Calculated properties

TiNbW2Al12 (space group Pmmm), +1.5% uniaxial strain along [100] | HSE06 hybrid DFT | mean atomic volume: 15.3 Å3/atom
Ba2CuWO6 (space group I4/mmm) | DFT (PBEsol) | mean atomic volume: 13.2 Å3/atom [expt.: Ba2CuWO6 (I4/m): volume = 13.37 Å³/atom (diffraction)]
PbHfS3 (space group Pnma, orthorhombic) | PET-OMat-S (machine-learned potential) | mean atomic volume: 23.3 Å3/atom [expt.: volume = 23.40 Å³/atom (diffraction)]
Ti10Zn8InGa (space group I4/mmm) | r2SCAN meta-GGA | mean atomic volume: 15.6 Å3/atom
TiMo5NiPt (space group Pmm2, orthorhombic) | DFT (PBEsol) | mean atomic volume: 14.7 Å3/atom
half-Heusler YNiSb, -0.8% biaxial strain in the (001) plane | PET-MAD-S 1.6 (machine-learned potential) | mean atomic volume: 20.9 Å3/atom [expt.: unstrained YNiSb (F-43m): volume = 20.96 Å³/atom (diffraction)]
TiAgGa (space group P6_3/mmc, hexagonal) | r2SCAN meta-GGA | mean atomic volume: 16.3 Å3/atom
silver aluminium sulfide (space group Pna2_1, orthorhombic), +3% uniaxial strain along [001] | r2SCAN meta-GGA | mean atomic volume: 21.5 Å3/atom [expt.: unstrained AgAlS2 (P3m1): volume = 18.14 Å³/atom (diffraction)]
SrNi2P2 (space group I4/mmm) | rMS-RPBEl | mean atomic volume: 17.1 Å3/atom
MgMnCoPt (space group P-43m, cubic) | MACE-MPA-0 (machine-learned potential) | mean atomic volume: 14.0 Å3/atom
CaCuGa6 (space group P4/mmm, tetragonal), at 5 GPa | SevenNet-l3i5 (machine-learned potential) | mean atomic volume: 17.8 Å3/atom
FePdAl2 (space group P4/mmm) | HSE06 hybrid DFT | mean atomic volume: 12.6 Å3/atom
Pd2CuIn4 (space group C2/m, monoclinic), at 1 GPa | r2SCAN meta-GGA | mean atomic volume: 19.8 Å3/atom
Ti2Nb2C3 (space group R-3m, rhombohedral) | r2SCAN meta-GGA | mean atomic volume: 12.1 Å3/atom
SmIn2O4Cl (space group P4/mmm, tetragonal) | r2SCAN meta-GGA | mean atomic volume: 16.2 Å3/atom
LaCrC2 (space group Amm2, orthorhombic), spins parallel | DFT (PBEsol) | mean atomic volume: 14.1 Å3/atom